Simulation summary

## 8H-zinc monosulfide in P6$_3$mc, at 8 GPa
HSE06@PBE results
calculated band gap: 3.9 eV
measured: ZnS (8H, P63mc) at ambient pressure: band gap = 3.83 eV

## CuAu-ordered GaAs$_{0.5}$P$_{0.5}$ in P$\bar{4}$m2, +1% biaxial strain in the (001) plane
PBEsol results
calculated band gap: 0.8 eV
measured: unstrained GaAs0.5P0.5 (alloy, F-43m): band gap = 2.0 eV (300 K)

## monoclinic PdCd$_2$Al in Pm
PBEsol results
calculated band gap: 0.0 eV

## Ca2TiSiO6 in Fm-3m
r²SCAN+D3(BJ) results
calculated band gap: 2.9 eV

## monoclinic ordered Sn$_{0.25}$Ge$_{0.125}$Si$_{0.625}$ in Cm
HSEsol results
remark: doubtful: the step to a band edge, which was taken from another method's bands, may not hold here
calculated band gap: 0.2 eV

## GeTiO4 in P312, -0.5% biaxial strain in the (0001) plane
WC results
calculated band gap: 3.9 eV

## trigonal disodium selenite in P321, +2.25% biaxial strain in the (0001) plane, other dimensions held
HSE06@PBE results
calculated band gap: 5.4 eV

## monoclinic ordered Mg$_{0.125}$Zn$_{0.875}$Te in Pm, +2.4% uniaxial strain along [100]
PBEsol results
calculated band gap: 1.2 eV

## trigonal In$_6$NP$_3$Sb$_2$ in P3m1, -0.8% uniaxial strain along [1-100]
r²SCAN results
calculated band gap: 0.0 eV

## tetragonal ordered PbSe$_{0.25}$S$_{0.75}$ in P4/mmm
LDA (VWN) results
calculated band gap: 0.2 eV

## monoclinic MoReS$_2$Se$_2$ in Cm, +1.6% biaxial strain in the (100) plane
PBE results
calculated band gap: 0.0 eV

## trigonal SnHfS$_4$ in P$\bar{3}$m1, on the lattice of SnPtS4
GW (G₀W₀@PBEsol) results
calculated band gap: 1.0 eV

## bcc beryllium
PBE results
calculated band gap: 0.0 eV
measured: Be (α): band gap = 0 eV (a metal, no gap)

## trigonal ordered Hg$_{0.25}$Mg$_{0.75}$S$_{0.5}$Se$_{0.5}$ in P3m1
GW (G₀W₀@PBE) results
calculated band gap: 2.0 eV

## SnSi3 in P-4m2, +3.6% shear strain between [100] and [001]
PBE results
remark: doubtful: the gap is so narrow that the bands may be crossed or inverted
calculated band gap: 0.1 eV

## monoclinic PtPdTe$_2$Se$_2$ in Pm, at 1.5 GPa
LDA results
calculated band gap: 0.0 eV

## rhombohedral scandium sesquioxide in R$\bar{3}$
HSE06 results
calculated band gap: 6.0 eV
measured: Sc2O3 (cubic, Ia-3): band gap = 6.0 eV

## VCl3, sheet, +1.2% biaxial strain in its plane
LDA results
calculated band gap: 0.0 eV

## rhombohedral ordered CdIn$_{0.5}$Ga$_{1.5}$O$_4$ in R$\bar{3}$m, +2.4% biaxial strain in the (0001) plane, other dimensions held
HSE06@PBE results
calculated band gap: 2.6 eV

## Zr3Si3N8 in P-6, on the lattice of Ge3Si3N8
HSE06@PBE results
calculated band gap: 2.1 eV

## Cs2CdPbBr6 in P4/mmm, +1.5% biaxial strain in the (100) plane
HSE06@PBE results
calculated band gap: 1.4 eV

## monoclinic TiTa$_7$ in P2/m
LAK results
calculated band gap: 0.0 eV

## rhombohedral ordered In$_{1.5}$Ga$_{0.5}$O$_3$ in R3, -2.4% uniaxial strain along [0001]
HSE06@PBE results
calculated band gap: 2.7 eV

## cubic caesium silver antimony chloride, +2% biaxial strain in the (110) plane
PBEsol results
calculated band gap: 1.1 eV